Benchmark for C3H16Cd2N2O14S3 (P-1)

Volume. Calculations give 9.05 Å³/atom with r2SCAN+rVV10. In the lab it is 9.49 Å³/atom (293 K, diffraction).